First-principles data

[PET-OMAD-S (machine-learned potential)] GaBAs2 [P-4m2] (remark: without LO-TO splitting): highest optical phonon frequency at Γ = 597 cm-1
[PET-OMAD-S (machine-learned potential)] ZrSiO4 [I41/amd], at 10 GPa (remark: without LO-TO splitting): highest optical phonon frequency at Γ = 1045 cm-1 [measured: ZrSiO4 (zircon, tetragonal, I41/amd) at ambient pressure: highest zone-centre phonon 1008 cm⁻¹ (Raman spectroscopy)]
[DFT (PBEsol)] rock-salt sodium iodide (remark: without LO-TO splitting): highest optical phonon frequency at Γ = 121 cm-1 [measured: NaI (Fm-3m): highest zone-centre phonon 115 cm⁻¹ (film, far-infrared transmission)]
[GFN1-xTB (tight binding)] Ga3P2As [I-4m2]: V/N = 22.9 Å3/atom
[PET-MAD-S 1.6 (machine-learned potential)] trigonal TaSiC₂ [P3m1] (remark: without LO-TO splitting): highest optical phonon frequency at Γ = 775 cm-1
[DFT (PBEsol)] Na3OI [Pm-3m]: mass density = 3.451 g cm⁻³, mean nearest-neighbour distance = 2.529 Å, unit cell dimension a = 4.672 Å, avg. NN distance at the Na site (2 neighbors) = 2.336 Å [measured: a = 4.689 Å (295 K, powder X-ray diffraction)]
[DFT-LDA] half-Heusler FeVSb, lattice fixed to that of NbFeSb: calculated minimum direct band gap = 0.852 eV
[PET-OMAD-S (machine-learned potential)] tetragonal Cs₂HF [P4/mmm]: V/N = 27.7 Å3/atom
[PET-OMat-S (machine-learned potential)] wurtzite zinc(II) oxide, pressurized to 4 GPa: V/N = 12.0 Å3/atom [measured: ZnO (P63mc) at ambient pressure: volume 11.80 Å³/atom (diffraction)]
[DFT (PBEsol)] CaF2-type nickel disilicide, under uniaxial strain of -2.25% in the [001] direction: mass density = 4.890 g cm⁻³, mean nearest-neighbour distance = 2.332 Å, min. Si–1NN distance = 2.332 Å, longest Si bond length in the first coordination shell = 2.332 Å, average transverse strain = 0.992 % [measured: unstrained NiSi2 (cubic, Fm-3m): density 4.89 g/cm³]
[DFT (PBEsol)] BaMg2Bi2 [C2/m]: polycrystalline shear modulus in the Voigt-Reuss-Hill approximation = 22.64 GPa, modulus of elasticity (Hill average) = 56.01 GPa, Voigt-Reuss-Hill Poisson ratio ν_VRH = 0.237, isotropic aggregate VP = 3.303 km/s, transverse acoustic velocity vT in polycrystalline form = 1.939 km/s, ΘD (elastic) = 198.9 K
[r2SCAN+D3(BJ)] tetragonal Ta₂AgAl₅ intermetallic [P4/mmm]: V/N = 16.0 Å3/atom
[DFT (PBEsol)] PbGe3O8 [Immm]: mean separation ⟨d⟩ between germanium and its 6 closest neighbors = 1.928 Å
[r2SCAN meta-GGA] C11b Ni₂Ta: ΔEf = -0.32 eV atom⁻¹
[DFT (PBEsol)] trigonal InB₂N₃ [P3m1]: mass density = 5.684 g cm⁻³, mean nearest-neighbour distance = 1.616 Å, unit cell dimension a = 2.862 Å, c-axis length = 7.349 Å, avg. NN distance at the B site (4 neighbors) = 1.672 Å
[DFT (PBEsol)] bcc molybdenum, under uniaxial strain of +2% in the [111] direction: V/N = 15.4 Å3/atom [measured: unstrained Mo (Im-3m): volume 15.57 Å³/atom (diffraction)]